DFT results

crystal  symmetry  case  functional  remark  calculated E_g [eV]  measured
NiRuGeSi  P2_1  +1% uniaxial strain along [010], other dimensions held  DFT-PBE  -  0.00  -
ordered Ba0.5Sr0.5HfO3  P4/mmm  -  HSE06@PBE  -  5.43  -
CdCsI2Br  Pmmm  -1.2% uniaxial strain along [010]  DFT-r2SCAN  -  1.91  -
InCu2LuO4  P-3m1  -  DFT-HSE06  -  1.84  -
NiFe5  C2/m  -  DFT-PBEsol  -  0.00  -
AlGaO3  R3m  +2% biaxial strain in the (0001) plane  PBE+D3  -  2.47  AlGaO3 (alloy, R-3c): band gap 6.45 eV (film, XPS energy-loss onset)
wurtzite MgTe  P6_3mc  +2.4% biaxial strain in the (11-20) plane  GW (G0W0 from PBE)  -  3.26  unstrained MgTe (β, wurtzite, P63mc): band gap 3.49 eV (direct)
AgInCu2Au2  I4mm  -  revTPSS  -  0.00  -
Sc5GaN6  P-6m2  -  DFT-HSE06  -  2.12  -
ordered Si0.5Ge0.5  P3m1  at 4 GPa  RPBE  doubtful: the k-points may have missed a band edge, or a crossing of bands  0.32  Si0.5Ge0.5 (alloy, amorphous): optical gap 1.45 eV (film, hydrogenated a-Si,Ge:H, about 50 at.% Ge, glow discharge, Tauc plot)
ordered InGa0.5Al0.5O3  R3  -  WC  -  2.13  -
IrGe  Pnma  -  DFT-PBEsol  -  0.00  band gap 0 eV (B13, MnP type, a metal, no gap)
YbO  Fm-3m  -  r²SCAN0  -  1.46  YbO (Fm-3m): band gap 0.25 eV (film, optical absorption)
ordered CdS0.25Se0.25Te0.5  P3m1  -  B3LYP  -  1.15  -
MoTiTe4  P-6m2  +0.75% shear strain between [1-100] and [11-20]  DFT-r2SCAN  -  0.00  -
MgCaAsI  Pmm2  +1% biaxial strain in the (001) plane  DFT (LDA)  -  0.95  -
ordered ZnS0.75Se0.25  P3m1  -  DFT-PBE  -  1.48  -
ordered Ge0.5Si2.5N4  I-4  +2% biaxial strain in the (110) plane  HSE06@PBE  -  4.65  -
GaCu3Ni3Ta  Pmmm  -0.8% uniaxial strain along [100]  DFT-PBE  -  0.00  -
calcite CaCO3  R-3c  -0.8% biaxial strain in the (0001) plane  r²SCAN+D4  -  5.74  -
zinc-blende InP  -  +1% biaxial strain in the (001) plane, other dimensions held  GW (G0W0 from PBE)  -  0.87  unstrained InP (sphalerite, F-43m): band gap 1.35 eV (at Γ)
rock-salt SrS  Fm-3m  -  GW (G0W0 from LDA)  -  4.13  band gap 4.32 eV (an indirect gap, at an unstated temperature)
Cu3CdS2Se2  P3m1  -  DFT-PBE  -  0.00  -
NbW  Pm-3m  at 4 GPa  DFT (LDA)  -  0.00  -